Computed values

Within SevenNet-0 (machine-learned potential), orthorhombic PtSi [Pnma] is found to have a formation energy from the elements of -0.67 eV per atom. Experiment gives it a formation enthalpy of -120 kJ/mol, or -0.62 eV/atom (298.15 K).